Computed values

According to r2SCAN, the (20-1) surface plane of Hf3CuGa3 (C2/m, #12) has an electron work function of 3.56 eV. At the r2SCAN+rVV10 level, RbCrV2O7 (P2/c) shows an average volume per atom of 12.2 Å³/atom. According to r2SCAN, the (01-1) surface of Be8Cd8Sn16AsP31 (P1) has a surface formation energy of 0.80 J/m^2. According to r2SCANh, Cd7PbSi8As4P12 (P1, #1) has a magnetization M of 0.00 μB per atom. According to r2SCAN+rVV10, perovskite HoMnO3 has a ρ_calc of 8.05 g cm⁻³ and an energy above the lowest-energy combination of other phases of -38 meV/atom. At the r2SCAN level, the (10-14) surface plane of CrNi3Sb4 (P-3m1, #164) shows a surface formation energy of 0.93 J/m^2. At the r2SCAN level, Ta8Mn (I4/mmm, #139) shows a ρ_calc of 15.85 g cm⁻³, an energy above the lowest-energy combination of other phases of 62 meV/atom, a cohesive energy Ec of 7.41 eV/atom and a Fermi-level density of states of 1.10 per eV per atom. According to r2SCAN, the (01-11) surface plane of Zr2N (P-3m1, #164) has an electron work function of 3.40 eV. At the r2SCAN level, the (321) surface plane of TiFe7 (Im-3m, #229) shows a surface formation energy of 2.55 J/m^2. As measured, Rb2AgTaS4 (Fddd) has a volume of 29.64 Å³/atom (diffraction). According to r2SCAN, Rb2AgTaS4 (Fddd, #70) has an average volume per atom of 30.2 Å³/atom. According to r2SCAN, the (10-14) surface plane of Ba3Ru2IrO9 (R-3m, #166) has an electron work function of 4.26 eV. According to r2SCAN, Li2ZrF6 (P-31m) has a ρ_calc of 3.69 g cm⁻³, an energy above the lowest-energy combination of other phases of -10 meV/atom and a cohesive energy Ec of 5.26 eV/atom. At the r2SCAN level, Ti2NbGe2 (P4/mbm) shows an E_f of -0.68 eV/atom. According to r2SCAN, YB5O9 (P21/c, #14) has a shear modulus of 59 GPa and an E of 146 GPa. At the r2SCAN level, the (112) surface of YCuAs2 (P4/nmm) shows an electron work function of 4.26 eV. According to r2SCAN, the (10-12) surface plane of Ni3Sn-type GdAl3 has an electron work function of 3.63 eV. At the r2SCAN level, CdHfN2 (P3m1, #156) shows an average volume per atom of 13.6 Å³/atom. According to r2SCAN, the (01-13) surface of CaAlSiH (P3m1) (remark: may be polar) has a surface formation energy of 0.96 J/m^2. At the r2SCAN+rVV10 level, the (10-11) surface plane of Fe3Al2Ge (P63/mmc, #194) shows an electron work function of 4.22 eV. According to r2SCAN+rVV10, the (100) surface of Ta6Mo (C2/m) has an electron work function of 4.22 eV. According to r2SCAN+rVV10, CuMg24Zn7Te32 (P-42m) has a maximum on-site magnetic moment of 0.28 μB, a saturation magnetization of 0.00 T and an energy of the lowest non-ferromagnetic order relative to the ferromagnetic state of -1 meV per magnetic atom. At the the study of doping limits (r2SCAN, against HSE06's band edges) level, La3YO6 (R-3) shows an n-type Fermi-level pinning position below the conduction band edge of 0.16 eV and a Fermi-level limit for hole doping, measured upward from the top of the valence band of 0.79 eV. At the r2SCAN+rVV10 level, Rb2ZnO2 (Ibam, #72) shows a calculated energy band gap of 2.66 eV. According to r2SCAN, Nb4MoSe10 (R3m, #160) (remark: the magnetic order is undecided) has a maximum on-site magnetic moment of 0.56 μB, a saturation magnetization of 0.12 T, an absolute value of the spin polarization at EF of 64 % and an energy of the lowest non-ferromagnetic order relative to the ferromagnetic state of 0.0 meV per magnetic atom.